Calculations on BiGaSr2O6 (space group No. 225) with DFT-PBEsol yield a volume of 13.1 Å³ per atom.
As measured, Sn2Pt (Fm-3m) has a volume of 22.19 Å³/atom (diffraction). With DFT (LDA), we obtain for fluorite-type Sn2Pt a volume of 21.8 Å³ per atom.
With PBE+U, we obtain for Cu3Mn4PrO12 (space group No. 204) a volume of 10.4 Å³ per atom.
Calculations on AlTiSm2O6 (space group No. 123) with MACE-MPA-0 (machine-learned potential) yield a volume of 11.3 Å³ per atom.
In the lab, unstrained Ge (Fd-3m) shows a volume of 22.63 Å³/atom (diffraction). With DFT-PBEsol, we obtain for hexagonal-diamond germanium (-2.25% uniaxial strain along [11-20]) a volume of 22.4 Å³ per atom.
Measurements on InVO4 (Cmcm) find a volume of 13.53 Å³/atom (diffraction). Calculations on indium orthovanadate (space group No. 119) with PET-OMAD-S (machine-learned potential) yield a volume of 12.7 Å³ per atom.
Calculations on cadmium metastannate (space group No. 155) (+2.25% uniaxial strain along [1-100]) with PET-MAD-S 1.6+D3(BJ) (machine-learned potential) yield a volume of 12.9 Å³ per atom.
Calculations on InY3N4 (space group No. 15) with DFT (r2SCAN) yield a volume of 14.2 Å³ per atom.
With DFT-PBEsol, we obtain for OsNa2Cl3Br3 (space group No. 42) a volume of 27.3 Å³ per atom.
Experimentally, Mn (I-43m) has a volume of 12.20 Å³/atom (diffraction). With DFT-PBEsol, we obtain for elemental manganese (space group No. 225) a volume of 10.3 Å³ per atom.
With PET-OMat-S (machine-learned potential), we obtain for VHfO4 (space group No. 119) a volume of 12.8 Å³ per atom.
With DFT-PBEsol, we obtain for GeBi2Se2Te2 (space group Imm2) a volume of 30.0 Å³ per atom.